With r2SCAN+D3(BJ), we obtain for ordered VSe0.25S1.75 in R3m a ΔEf of -1.06 eV per atom. Calculations on Ta2Au3 in P4/nmm with MACE-MPA-0 (machine-learned potential) yield a ΔEf of -0.02 eV per atom. Calculations on ordered NiGa0.25Al0.75 in P4/mmm with hybrid DFT (HSE06) (remark: doubtful: it includes the strain energy of another functional's geometry) yield a ΔEf of -0.65 eV per atom. Calculations on A15 Nb3Sn in Pm-3n with RPA@r2SCAN yield a ΔEf of -0.26 eV per atom. In the lab, NbSn0.3333 (alloy, Pm-3n) shows a formation enthalpy of -21.59 kJ/mol, or -0.1678 eV/atom (298 K, Knudsen effusion mass spectrometry at high temperature). With DFT-PBEsol, we obtain for ordered Hf0.5Zr1.5Pd in P4mm a ΔEf of -0.50 eV per atom. With DFT-PBEsol, we obtain for RbAgGaF5 in Pmmm a ΔEf of -2.24 eV per atom. With PET-OMat-S (machine-learned potential), we obtain for ordered In0.5Ga0.5BN2 in I-42m a ΔEf of -0.24 eV per atom. Calculations on ZrNb2Si6 in C222 with DFT (r2SCAN) yield a ΔEf of -0.52 eV per atom. Calculations on Ga6PN3Sb2 in Cm with SevenNet-0 (machine-learned potential) yield a ΔEf of -0.03 eV per atom. Calculations on InSb in I4/m with MACE-MPA-0 (machine-learned potential) yield a ΔEf of 0.04 eV per atom. Experimentally, InSb (F-43m) has a formation enthalpy of -7.44 kcal/mol (298 K). Calculations on IrRh7 in Fm-3m with optB86b-vdW yield a ΔEf of -0.01 eV per atom. Calculations on ordered SnS0.75Te0.25 in C2/m with WC (remark: doubtful: it includes the strain energy of another functional's geometry) yield a ΔEf of -0.39 eV per atom. Calculations on AgGa3 in P4/mmm with PET-OMat-S (machine-learned potential) yield a ΔEf of 0.02 eV per atom. With hybrid DFT (HSE06), we obtain for KSnBr3 in R3c a ΔEf of -1.30 eV per atom. With hybrid DFT (HSE06), we obtain for LaCd5 in P6/mmm a ΔEf of -0.28 eV per atom. With SCAN, we obtain for LaPd2Al in P6_3/mmc a ΔEf of -1.00 eV per atom. With MS-PBEl, we obtain for layered antiperovskite Na4OI2 a ΔEf of -1.32 eV per atom. With r2SCAN+D3(BJ), we obtain for La2O2BrI in P4mm a ΔEf of -3.36 eV per atom. With DFT-PBEsol, we obtain for Au2InGaO4 in Pnnm a ΔEf of -1.09 eV per atom. With optB86b-vdW, we obtain for AgInSe2O8 in C2/m (remark: doubtful: it includes the strain energy of another functional's geometry) a ΔEf of -0.83 eV per atom. With DFT (LDA), we obtain for NbVB8 in C2/m a ΔEf of -0.23 eV per atom. With MACE-MPA-0 (machine-learned potential), we obtain for Ba2LaNbO6 in I4/m a ΔEf of -3.13 eV per atom. With SevenNet-0 (machine-learned potential), we obtain for NbPdSi in P6_3/mmc a ΔEf of -0.58 eV per atom. Calculations on BaPd2Sn2 in C2/m with r2SCAN+SOC (remark: doubtful: it includes the strain energy of another functional's geometry) yield a ΔEf of -0.75 eV per atom.